{"formula": "Lu2TaNbO8", "sg": "Immm", "xc": "DFT (PBEsol)", "remark": "doubtful", "electron effective mass m* [m_0]": 0.94}
{"formula": "β-Si3N4", "sg": "P63/m", "case": "(0001) surface, 7.3 Å film", "xc": "DFT (PBEsol)", "remark": "doubtful: it includes the strain energy of another functional's geometry", "γ_surf [J/m^2]": 2.9, "experiment": "Si3N4 (phase not stated): mean surface energy = 1.8 J/m² (powder, clean, not oxidised)"}
{"formula": "ruthenium", "case": "film, in (0001) orientation,, t ≈ 11 Å, outermost Ru atoms replaced with Mo", "xc": "BLYP", "N(E) within ~0.2 eV of E_F [states/eV per atom]": 1.240}
{"formula": "trigonal InGaAlN₃", "sg": "P3m1", "case": "substitutional carbon on the nitrogen site (next to 1 Ga and 3 In), site fraction 1/18", "xc": "HSE06+D3(BJ)", "remark": "doubtful", "total spin moment per cell [μ_B]": 0.000, "max. atomic spin moment m_s [μ_B]": 0.000}
{"formula": "monoclinic MgZnV₂F₁₀", "sg": "C2", "xc": "LDA+U", "net spin moment [μB/atom]": 0.3}
{"formula": "monoclinic chromium thiophosphate", "sg": "C2/m", "case": "free-standing 2D crystal, 2-layer slab", "xc": "DFT-LDA", "E_vac − E_CBM [eV]": 5.2}
{"formula": "CsCaH3", "sg": "R-3m", "case": "neutral H vacancy, under -1% of biaxial strain in the (111) plane (on the ordered crystal's own axes), 45-atom cell", "xc": "r2SCAN meta-GGA", "total spin moment per cell [μ_B]": 1, "max. atomic spin moment m_s [μ_B]": 0.033}
{"formula": "NaI", "sg": "Fm-3m", "case": "(110) surface, 4.5 Å film", "xc": "DFT (PBEsol)", "IP [eV]": 5.8, "experiment": "NaI (Fm-3m): ionisation energy = 7.26 eV (photoelectric threshold)"}
{"formula": "rhombohedral bismuth telluride", "sg": "R3̄m", "xc": "DFT-LDA", "volume per atom [Å3/atom]": 33, "experiment": "volume = 33.87 Å³/atom (diffraction)"}
{"formula": "monoclinic InAlO₃", "sg": "Cm", "xc": "revPBE", "ΔH_f [eV/atom]": -2.1}
{"formula": "(100)-oriented monoclinic hafnium oxide surface", "sg": "C2/m", "case": "18.9 Å thick film", "xc": "MACE-MPA-0 (machine-learned potential)", "γ_surf [J/m^2]": 1.6}
{"formula": "Hf2ZrC2N", "sg": "P2/m", "xc": "r2SCAN meta-GGA", "N(E) within ~0.4 eV of E_F [states/eV per atom]": 0.171}
{"formula": "trigonal MgCd₂Cl₆", "sg": "P3̄1m", "case": "free-standing 2D crystal, 3-layer slab", "xc": "PBE+D3(BJ)", "cleavage energy [J/m^2]": 0.2}
{"formula": "cubic perovskite calcium titanate", "xc": "DFT-LDA", "Voigt–Reuss–Hill shear modulus [GPa]": 117.2, "VRH Young's modulus [GPa]": 295.6, "single-crystal elastic constant C11 [GPa]": 402.3, "single-crystal elastic constant C12 [GPa]": 108.1, "single-crystal elastic constant C44 [GPa]": 100.6, "experiment": "CaTiO3 (perovskite, Pnma): shear modulus = 104 GPa (isotropic aggregate value)"}
{"formula": "tetragonal Ge₂CO₂", "sg": "I4̄m2", "case": "free-standing 2D crystal, 3-layer slab", "xc": "PBEsol+D3(BJ)", "remark": "doubtful", "hole effective mass (harmonic mean over directions) [m_0]": 0.515}
{"formula": "monoclinic PdTa₂S₅Se", "sg": "Cm", "xc": "PBE+D3(BJ)", "lattice parameter along the a axis [Å]": 11.76, "unit-cell parameter b [Å]": 3.255, "c lattice constant [Å]": 9.852, "mass per unit volume [g/cm³]": 6.840, "mean nearest-neighbour (NN) spacing [Å]": 2.416, "β angle of the conventional unit cell [degrees]": 114.4}
{"formula": "orthorhombic CsNbWO₆", "sg": "Imma", "case": "neutral vacant oxygen site (next to 2 Nb), vs. pure elements, 36 atoms/cell", "xc": "r2SCAN meta-GGA", "remark": "doubtful: it includes the strain energy of another functional's geometry", "formation energy [eV]": 5.7}
{"formula": "monoclinic GaTaTe₄", "sg": "P2/m", "xc": "r2SCAN meta-GGA", "N(E) within ~0.2 eV of E_F [states/eV per atom]": 0.447}
{"formula": "rhombohedral CdMg₃S₃Se", "sg": "R3m", "xc": "DFT-LDA", "remark": "doubtful: it includes the strain energy of another functional's geometry", "ΔH_f [eV/atom]": -1.2}
{"formula": "cubic B₄SbAs₃", "sg": "P4̄3m", "xc": "HSE06 hybrid DFT", "remark": "doubtful: it includes the strain energy of another functional's geometry", "formation energy referenced to the F4̄3m phases of BSb and BAs [meV/atom]": 57.15}
{"formula": "PdNiGeSi", "sg": "Pmn21", "xc": "r2SCAN meta-GGA", "N(E) within ~0.2 eV of E_F [states/eV per atom]": 0.271}
{"formula": "tetragonal Ni₂SeTe", "sg": "P4mm", "case": "free-standing 2D crystal, 2-layer slab", "xc": "PBE+D3(BJ)", "N(E) within ~0.2 eV of E_F [states/eV per atom]": 1.075}
{"formula": "orthorhombic Si₄C₃Ge", "sg": "Amm2", "case": "substitutional arsenic on the germanium site, site fraction 1/4", "xc": "r2SCAN meta-GGA", "N(E) within ~0.4 eV of E_F [states/eV per atom]": 0.095}
{"formula": "TiAu₂", "case": "film, in (001) orientation,, t ≈ 13 Å, outermost Au atoms replaced with Hg", "xc": "WC", "N(E) within ~0.2 eV of E_F [states/eV per atom]": 0.687, "max. atomic spin moment m_s [μ_B]": 0.412}